Computed values

According to r2SCAN, tetragonal Os$_2$Si$_2$Th in I4/mmm has a V/N of 17.4 Å^3/atom.
According to r2SCAN, monoclinic Al$_3$F$_{12}$KNa$_2$ in C2 has a V/N of 14.1 Å^3/atom.
At the r2SCAN level, hexagonal Sc$_7$Si$_6$Zr$_3$ in P$\bar{6}$2m shows a V/N of 19.4 Å^3/atom.
According to rev-vdW-DF2, monoclinic GePbS$_2$ in P2$_1$/m has a V/N of 23.7 Å^3/atom.
According to r2SCAN+rVV10, rhombohedral BeK$_4$Sb$_2$ in R$\bar{3}$m has a V/N of 39.7 Å^3/atom.
According to r2SCAN, VMnGe in Pnma has a V/N of 14.2 Å^3/atom.
At the PBEsol level, trigonal Ir$_2$NaO$_6$ in P$\bar{3}$1m shows a V/N of 13.0 Å^3/atom.
According to r2SCAN+rVV10, hexagonal AlF$_3$ in P6/mmm has a V/N of 12.5 Å^3/atom. Measurements on AlF3 (R-3c) find a volume of 10.90 Å³/atom (diffraction).
According to r2SCAN, cubic NSr$_3$Tl in Pm$\bar{3}$m has a V/N of 29.3 Å^3/atom.
At the r2SCAN level, monoclinic Br$_2$Cl$_2$Cu$_3$Rb in C2 shows a V/N of 26.5 Å^3/atom.
At the r2SCAN+rVV10 level, RaZnSbP in P4/nmm shows a V/N of 27.3 Å^3/atom.
According to r2SCAN+rVV10, orthorhombic CsCuHfTe$_3$ in Cmcm has a V/N of 31.6 Å^3/atom.
According to r2SCAN+rVV10, rhombohedral ILa$_2$Os$_2$ in R$\bar{3}$m has a V/N of 28.5 Å^3/atom.
According to r2SCAN, tetragonal Ag$_2$BaGeS$_4$ in I$\bar{4}$2m has a V/N of 23.7 Å^3/atom. In experiments on it, the volume is 23.36 Å³/atom (diffraction).
At the r2SCAN level, BaIr4Sb12 in Im-3 shows a V/N of 24.7 Å^3/atom.
According to r2SCAN, orthorhombic NbRbS$_3$ in Cmc2$_1$ has a V/N of 26.9 Å^3/atom.